First-principles data

compound & symmetry & case & experimental value & functional & remark & result \\
\hline
zinc-blende niobium(III) nitride & - & - & - & PBEsol & - & DOS within ~0.2 eV of E$_F$ 0.638 states/eV per atom; ⟨v$_F$⟩ 3.922 10⁵ m/s \\
GeSb2Se2Te2 & - & sheet, +2.4% biaxial strain in its plane & - & PBEsol & - & avg. NN distance r$_{NN}$ 2.861 Å; out-of-plane distance between the outermost atoms 10.37 Å; shortest center-to-vertex distance in the Ge coordination polyhedron 2.662 Å; distance from Ge to its farthest first-shell neighbor 2.662 Å \\
Sr2InVS6 & Pmm2 & - & - & PBEsol0 & - & theoretical band gap 1.22 eV \\
hexagonal gadolinium sesquioxide & No. 164 & - & Gd2O3 (Ia-3): band gap = 5.2 eV & HSE06 & doubtful: the k-points may have missed a band edge, or a crossing of bands & theoretical band gap 5.53 eV \\
monoclinic LuScTaNbO$_8$ & No. 3 & biaxial ε$_∥$ = +3%, (010) plane & - & PBE & doubtful & average electron effective mass 4.56 m₀ \\
tetragonal ordered Mg$_{0.5}$Zn$_{0.5}$O & No. 115 & biaxial ε$_∥$ = -0.8%, (110) plane & - & PBE & - & hole effective mass (harmonic mean over directions) 0.808 m₀; strain energy E$_s$ 0.598 meV atom⁻¹; mean in-plane stress (negative in compression) -0.897 GPa \\
monoclinic ZrWSi$_4$ & No. 3 & - & - & PBEsol & - & formation energy -0.51 eV atom⁻¹ \\
rhombohedral ordered Sn$_{0.5}$Ge$_{0.25}$Si$_{0.25}$ & No. 160 & under an applied pressure of 0.5 GPa & - & PBEsol & - & volume strain ε$_V$ -0.865 % \\
trigonal LaYS$_3$ (lanthanum yttrium sulfide) & No. 156 & uniaxially strained by +1% along [11-20], zero transverse strain & - & MACE-MPA-0+D3(BJ) (machine-learned potential) & without LO-TO splitting & ω$_{max}$(Γ) 282 cm⁻¹ \\
CuAu-ordered In$_{0.5}$Ga$_{0.5}$P & No. 115 & uniaxial strain ε = +0.75% along [110] & - & PBEsol & - & average Poisson strain -0.246 % \\
L10 PdNi & - & - & - & r2SCAN & - & polycrystalline longitudinal sound velocity 5.328 km/s; v$_t$ (polycrystal) 2.700 km/s; Θ$_D$ (elastic) 383.8 K \\
h-boron nitride & - & ε$_{biax}$ = -3% in the (0001) plane, all other strains zero & BN (hexagonal (h-BN), P63/mmc): smallest direct gap = 6.45 eV (film, doped, 300 K, photocurrent excitation spectroscopy) & GW (G₀W₀@PBE) & - & theoretical minimum direct band gap 5.505 eV \\
orthorhombic TaNb$_2$N$_3$ & No. 71 & - & - & PBEsol & - & formation energy -1.18 eV atom⁻¹ \\
hexagonal Lu$_3$CuS$_3$Te$_2$ & No. 189 & biaxial ε$_∥$ = +3%, (10-10) plane & - & PBEsol+D3 & - & theoretical band gap 1.47 eV \\
rhombohedral ordered In$_{0.5}$Al$_{0.5}$N & No. 160 & - & - & PET-OMat-S (machine-learned potential) & - & formation energy -0.59 eV atom⁻¹ \\
trigonal ordered In$_{0.25}$Ga$_{0.75}$S & No. 156 & - & - & r2SCAN+D3(BJ) & doubtful: it includes the strain energy of another functional's geometry & formation energy -0.78 eV atom⁻¹ \\
monoclinic Sc$_3$YIn$_2$N$_6$ & No. 12 & - & - & PW91 & doubtful: it includes the strain energy of another functional's geometry & formation energy -1.09 eV atom⁻¹ \\
Hf2TiNb3N6 & P3m1 & +1.5% uniaxial strain along [11-20] & - & LDA & - & lattice constant a 3.092 Å; lattice parameter c 15.03 Å; mass density 10.14 g/cm³; avg. NN distance r$_{NN}$ 2.168 Å; shortest center-to-vertex distance in the Nb coordination polyhedron 2.180 Å; distance from Nb to its farthest first-shell neighbor 2.223 Å \\
rutile WO2 & P42/mnm & - & - & r2SCAN & - & DOS within ~0.2 eV of E$_F$ 0.291 states/eV per atom \\
rhombohedral BaSrNBr & No. 160 & - & - & LDA & - & average electron effective mass 0.57 m₀ \\
Lu2InGaSe6 & P-6m2 & at 3 GPa & - & PBEsol & - & volume strain ε$_V$ -4.240 % \\
tetragonal Li$_2$CuFeO$_3$ & No. 136 & - & - & r2SCAN & - & max. atomic spin moment m$_s$ 3.490 Bohr magnetons \\
tetragonal Ti$_3$Si$_5$C$_8$ & No. 81 & - & - & r2SCAN & - & average volume per atom 11.4 Å^3/atom \\
orthorhombic Se (elemental selenium) & No. 51 & - & - & PBE & doubtful & ⟨v$_F$⟩ 9.122 10⁵ m/s \\
TaNb3O8 & C2/m & - & - & PBEsol & - & formation energy -2.63 eV atom⁻¹ \\
hcp Al & P63/mmc & - & - & EAM (force field) & - & ΔE vs. FCC 19.01 meV atom⁻¹ \\
Rb2AgSbCl6 & Fm-3m & - & - & PBEsol & - & hole effective mass (harmonic mean over directions) 0.352 m₀ \\
trigonal ordered Ga$_{0.75}$Al$_{0.25}$N & No. 156 & - & - & PBE & - & lattice constant a 3.195 Å; lattice parameter c 10.39 Å; mass density 5.282 g/cm³; avg. NN distance r$_{NN}$ 1.942 Å; shortest center-to-vertex distance in the Ga coordination polyhedron 1.957 Å; distance from Ga to its farthest first-shell neighbor 1.983 Å \\
CoSn & Pm-3m & - & - & PBEsol & - & average volume per atom 14.9 Å^3/atom \\
trigonal SnSTe & No. 164 & - & - & PBE+D3(BJ) & - & average volume per atom 26.7 Å^3/atom \\
Fe5Co2 & Fmmm & +1.2% biaxial strain in the (001) plane & - & PBE & - & lattice constant a 2.871 Å; unit-cell parameter b 4.078 Å; lattice parameter c 27.91 Å; mass density 8.071 g/cm³; avg. NN distance r$_{NN}$ 2.454 Å; shortest center-to-vertex distance in the Fe coordination polyhedron 2.448 Å \\
tetragonal ordered CrSe$_{0.25}$Te$_{0.75}$ & No. 99 & - & - & rev-vdW-DF2 & not the ground state & DOS within ~0.2 eV of E$_F$ 0.802 states/eV per atom; spin polarization around the Fermi energy 46.40 %; max. atomic spin moment m$_s$ 0.381 Bohr magnetons \\